First-principles data

DFT (r2SCAN) predicts that monoclinic Sn7Ge6Pb2Si (Pm) has a theoretical density of 5.903 g/cm^3, a mean NN distance of 2.615 Å, a lattice parameter a of 6.221 Å, a lattice parameter b of 4.385 Å, a unit cell dimension c of 17.63 Å and an interaxial angle β in the conventional cell of 90.16 deg. PET-OMat-S (machine-learned potential) predicts that rhombohedral In6AlP4As3 (R3m) has a polycrystalline shear modulus in the Voigt-Reuss-Hill approximation of 29.78 GPa, an E_VRH of 75.84 GPa, an elastic stiffness c11 of 101.5 GPa, an elastic stiffness c12 of 35.80 GPa, an elastic stiffness c13 of 29.44 GPa and an elastic stiffness c33 of 109.2 GPa. DFT (r2SCAN) gives cubic Pt6AuSb (Fm-3m) an atomic volume of 16.2 Å³ per atom. BEEF-vdW predicts that monoclinic Mg2ScWO6 (C2/m) has an atomic volume of 11.4 Å³ per atom. r2SCAN+SOC predicts that trigonal CsYCdI6 (P312) has a mh* (harmonic average over directions) of 1.034 m_0. DFT (r2SCAN) predicts that MoPd4 (R-3m) (-0.75% biaxial strain in the (0001) plane) has a density of states within about 0.2 eV of the Fermi energy of 1.230 states/eV per atom, a strain energy per atom of 2.146 meV/atom and an average in-plane normal stress (+ tensile, − compressive) of -3.210 GPa. DD-r2SCANH gives orthorhombic KAlSeTe (I212121) (uniaxial [010] strain of +3.6%) a calculated energy band gap of 3.97 eV. DFT (r2SCAN) gives Cu4AlGaS6 (Cm) (-1.2% biaxial strain in the (001) plane) a largest Al–ligand distance in the first coordination shell of 2.290 Å and a lattice strain Δd/d0 of the (001) planes of 0.964 %. PET-OMat-S (machine-learned potential) predicts that PbGeSiN4 (Imma) has an incompressibility of 186 GPa. PET-OMat-S (machine-learned potential) predicts that MgHf3ZrZn (I4/mmm) has a polycrystalline shear modulus in the Voigt-Reuss-Hill approximation of 31.86 GPa, an E_VRH of 83.04 GPa, a highest zone-center phonon frequency of the computed cell of 223.9 1/cm, an E_mix (ref. MgZr4Zn and MgHf4Zn, both P4/mmm) of 5.645 meV/atom, a polycrystalline Poisson's ratio ν (Hill average) of 0.303 and a longitudinal acoustic velocity (polycrystalline average) of 3.501 km s⁻¹. SCAN+rVV10 predicts that Nb2Se (P4/nmm) has an atomic volume of 19.0 Å³ per atom. Measurements on Nb2Se (C2/m) find a volume of 18.51 Å³/atom (diffraction). HSE06+D3 predicts that tetragonal SbOCl (P4/nmm) has a lattice parameter a of 3.735 Å, a unit cell dimension c of 7.723 Å, a theoretical density of 5.338 g/cm^3 and a mean NN distance of 2.475 Å. Measurements on SbOCl (P21/c) find a density of 4.36 g/cm³ (single crystal, X-ray density from cell, X-ray diffraction).